Calculated properties

r2SCAN meta-GGA run on PdCoOSe (R3m) finished: calculated band gap = 0.00 eV
revPBE run on Nb2Mo2S5Se3, 2D sheet finished: density of states within about 0.2 eV of the Fermi level = 0.522 states/eV per atom
HSE06 hybrid DFT run on BaPbTi2O6 (Pm) finished: calculated smallest direct gap = 3.197 eV
DFT-LDA run on MoReSe4 (P-6m2) (remark: doubtful) finished: volume = 19.0 Å³/atom
PET-MAD-S 1.6 (machine-learned potential) run on Ga2InP2As (Imm2) finished: volume = 22.7 Å³/atom
PET-OMat-S (machine-learned potential) run on In4PAsSb2 (I-4) finished: lowest optical phonon at the zone centre (negative if imaginary) = 45.80 cm⁻¹
revTPSS run on Na4FeO3 (Cc), -1% uniaxial strain along [001] finished: magnetic moment = 0.50 μB/atom
optB88-vdW run on ReSSe (P-3m1) finished: bulk modulus = 46 GPa
vdW-DF-C09 run on Fe2PtNi9 (P4/mmm), +1% biaxial strain in the (001) plane finished: magnetic moment = 0.93 μB/atom
r2SCAN meta-GGA run on KH (Fm-3m) finished: volume = 22.6 Å³/atom [measured: volume = 23.15 Å³/atom (diffraction)]
GW (G0W0 from PBEsol) run on ScTlS2 (P63/mmc) finished: calculated smallest direct gap = 2.922 eV
r2SCAN meta-GGA run on HfMo2N3 (P-6m2) (remark: doubtful: it includes the strain energy of another functional's geometry) finished: energy relative to the P-3m1 order = 16.08 meV/atom
r2SCAN meta-GGA run on GaAl3As3Sb (R3m) finished: calculated band gap = 0.56 eV
PET-OMAD-S (machine-learned potential) run on Be3In (P-6m2) (remark: without LO-TO splitting) finished: highest zone-center phonon = 591 cm-1
DFT (PBEsol) run on RuMoN2 (R-3m) finished: lowest optical phonon at the zone centre (negative if imaginary) = -107.6 cm⁻¹
DFT (PBE) run on PtNiSi2 (Pmc21) finished: density of states within about 0.2 eV of the Fermi level = 0.233 states/eV per atom
MACE-MPA-0 (machine-learned potential) run on RuIrSi2 (P21) finished: formation energy = -0.64 eV/atom
WC run on ZrMoN2 (P-6m2) finished: formation energy = -1.26 eV/atom
PET-OMat-S (machine-learned potential) run on Mg6S3SeTe2 (P3m1) finished: shear modulus (Hill average) = 14.42 GPa, Young's modulus (Hill average) = 38.94 GPa, elastic constant C11 = 64.65 GPa, elastic constant C12 = 34.58 GPa, elastic constant C13 = 29.28 GPa, elastic constant C33 = 74.46 GPa
MACE-MPA-0 (machine-learned potential) run on ZrHf3O8 (C222) finished: bulk modulus = 162 GPa
DFT (PBEsol) run on NbMo (Pm-3m) finished: volume = 16.3 Å³/atom
DFT (PBE) run on PbInO3 (Pm-3m) finished: volume = 15.3 Å³/atom
DFT (PBE) run on Ag (Fm-3m), at 2.5 GPa finished: lattice constant a = 4.112 Å, density = 10.31 g/cm³, mean distance to the nearest neighbour = 2.907 Å, shortest distance from Ag to its first shell of neighbours = 2.907 Å, longest distance from Ag to its first shell of neighbours = 2.907 Å, change in volume = -2.561 % [measured: Ag (Fm-3m) at ambient pressure: density = 10.49 g/cm³ (at STP); Ag (fcc, Fm-3m): a = 4.09 Å (in calcined multiphase oxide composite powder, XRD Rietveld refinement)]
DFT (PBEsol) run on GeSnSi4N8 (P1), -2.4% uniaxial strain along [100] finished: energy relative to the unstrained cell = 7.619 meV/atom, uniaxial stress, positive in tension = -9.362 GPa
r2SCAN meta-GGA run on SrCaTiSnO6 (Pmm2) (remark: without LO-TO splitting) finished: highest zone-center phonon = 824 cm-1
PET-OMAD-S+D3(BJ) (machine-learned potential) run on BiSbSe2Te (C2/m), -3% uniaxial strain along [001] finished: volume = 27.0 Å³/atom
PET-OMAD-S (machine-learned potential) run on WMo3Ir2Pt2 (Pmm2) (remark: without LO-TO splitting) finished: highest zone-center phonon = 241 cm-1
AM05 run on SiMoN2F4 (Amm2) (remark: doubtful) finished: electron effective mass = 2.20 m_e
r2SCAN meta-GGA run on W7Mo (C2/m) finished: shortest distance from W to its first shell of neighbours = 2.741 Å, longest distance from W to its first shell of neighbours = 2.745 Å
HSE06@PBE run on GaAlB2N4 (P3m1), -4.5% biaxial strain in the (0001) plane finished: calculated band gap = 2.82 eV
rev-vdW-DF2 run on ScGe2InTe5 (P3m1) finished: formation energy = -0.43 eV/atom
DFT-LDA run on MgGaAlO4 (Imma), -2% biaxial strain in the (001) plane finished: calculated smallest direct gap = 3.749 eV